Simulation summary

B3LYP gives RaInO6I (P312) a calculated E$_{gap}$ of 4.0 eV.
PBEsol predicts that InAlB$_2$N$_4$ (No. 6) has a calculated E$_{gap}$ of 2.1 eV.
PBEsol gives InAl5N6 (P31m) a calculated E$_{gap}$ of 3.0 eV.
rVV10 gives GeFBr (No. 31) a V/N of 22 Å³ per atom.
Stillinger-Weber (force field) gives ordered ZnTe$_{0.75}$Se$_{0.25}$ (No. 215) a transverse wave speed c$_T$ in a polycrystalline solid of 2.148 km s⁻¹ and a Debye characteristic temperature from elastic data of 239.1 K.
r2SCAN+SOC gives intermetallic ZnZr$_3$Ti$_2$ (No. 123) a formation enthalpy of 0.0 eV atom⁻¹.
PBEsol predicts that nitratine (nitrate of soda) (No. 167) has a V/N of 13 Å³ per atom. Experiment gives it a volume of 12.69 Å³/atom (diffraction).
PBEsol predicts that ordered Zn$_{0.75}$Cd$_{0.25}$S (No. 221) (remark: doubtful: the cell and its end members may not have kept one structure) has a mixing energy relative to CdS and ZnS in the Fm$\bar{3}$m structure of 46.53 meV per atom.
revTPSS gives intermetallic AgAuSn (No. 216) a formation enthalpy of 0.0 eV atom⁻¹.
mTASK predicts that InAl$_5$As$_4$Sb$_2$ (No. 156) has a calculated E$_{gap}$ of 0.9 eV.
r2SCAN predicts that Ba$_4$PoTe$_3$ (No. 221) (+1.6% (001) biaxial strain) has an ε(0) of 12.
r2SCAN+D3(BJ) gives ordered Sc$_{0.5}$In$_{0.5}$N (No. 129) a calculated smallest direct gap of 0.997 eV.
r2SCAN predicts that Mg$_3$BN$_3$ (magnesium boronitride) (No. 123) (uniaxial [001] strain of +1.2%) (remark: without LO-TO splitting) has a maximum zone-center phonon frequency (no LO-TO splitting) of 1767 1/cm.
r2SCAN predicts that the tungsten vanadium carbide WV$_3$C$_4$ (No. 187) has a phonon-limited basal-plane resistivity at 300 K of 54.93 μΩ·cm, a c-axis resistivity due to electron-phonon scattering at 300 K of 73.75 μΩ·cm, an electron-phonon coupling strength λ of 0.983 and a conduction-electron mean free path at 300 K of 1.792 nm.
PET-OMat-S (machine-learned potential) gives intermetallic V$_3$W$_2$Al (No. 123) a Hill-averaged shear modulus G$_H$ of 75.82 GPa, a Young's modulus (Voigt–Reuss–Hill average) of 200.8 GPa, a C11 of 305.3 GPa, a C12 of 151.9 GPa, a C13 of 131.6 GPa and a C33 of 278.8 GPa.
r2SCAN+SOC gives TlInCd$_2$F$_4$Cl$_2$ (No. 107) (under 1 GPa) a V/N of 21 Å³ per atom.
r2SCAN predicts that the hafnium tantalum niobium carbide HfTa$_2$NbC$_4$ (No. 25) has a formation enthalpy of -0.8 eV atom⁻¹.
optB88-vdW gives fluorite-type lutetium dihydride a V/N of 10 Å³ per atom. As measured, it has a volume of 10.62 Å³/atom (diffraction).
SOGGA predicts that PbSnSSe (No. 160) (+2.4% biaxial strain in (0001), no Poisson relaxation) has an E$_{strain}$ of 11.19 meV per atom and a mean in-plane stress σ$_∥$ (positive = tensile) of 2.828 GPa.
AM05 predicts that Cd4S2SeTe (C2/m) has a D(E) averaged from about 0.2 eV below to about 0.2 eV above E$_F$ of 0.188 states/eV per atom.
PBEsol predicts that Ga$_5$AlP$_3$As$_3$ (No. 156) has a lowest zone-centre optic mode frequency (negative when imaginary) of 42.05 1/cm, a directionally averaged lattice thermal conductivity κ$_L$ at 300 K of 25.16 W/(m K), a lattice thermal conductivity perpendicular to the c axis at 300 K of 30.36 W/(m K) and a directionally averaged lattice thermal conductivity at 300 K without isotope scattering of 25.62 W/(m K).
r2SCAN predicts that the magnesium yttrium nitride Mg$_2$YN (No. 166) (remark: without LO-TO splitting) has a maximum zone-center phonon frequency (no LO-TO splitting) of 454 1/cm.
HSE06 predicts that Ni2C (Pnnm) (remark: without LO-TO splitting) has a maximum zone-center phonon frequency (no LO-TO splitting) of 670 1/cm.
LDA gives BaHfSiO5 (C2/c) a formation enthalpy of -3.6 eV atom⁻¹.
mBEEF predicts that Co$_2$As$_2$O$_7$ (cobalt(II) pyroarsenate) (No. 12) (under 15 GPa) (remark: doubtful: the cell isn't fully relaxed) has a magnetic moment of 0.5 Bohr magnetons per atom.
PBE0 predicts that Cs2Zn2AsSb (P-6m2) has a calculated smallest direct gap of 1.018 eV.
PET-OMAD-S (machine-learned potential) predicts that Sn$_3$Ge$_2$C (No. 119) (uniaxial [001] strain of +1%) (remark: without LO-TO splitting) has a maximum zone-center phonon frequency (no LO-TO splitting) of 456 1/cm.
OFR2 predicts that Ni4GaAl3 (P4/mmm) has a D(E) averaged from about 0.2 eV below to about 0.2 eV above E$_F$ of 0.437 states/eV per atom.
HSE06 predicts that intermetallic NbAg$_4$ (No. 87) has a bulk modulus B of 119 GPa.
HSE06 predicts that intermetallic CaCuAl (No. 139) has a D(E) averaged from about 0.2 eV below to about 0.2 eV above E$_F$ of 0.278 states/eV per atom.
MACE-MPA-0 (machine-learned potential) gives intermetallic TaNbCo$_6$Al$_4$ (No. 139) (-1.5% (001) biaxial strain) a lowest zone-centre optic mode frequency (negative when imaginary) of 91.49 1/cm.
HSEsol gives Hf2TaC2 (R-3m) (on the lattice of Hf2ZrC2) a D(E) averaged from about 0.2 eV below to about 0.2 eV above E$_F$ of 0.553 states/eV per atom.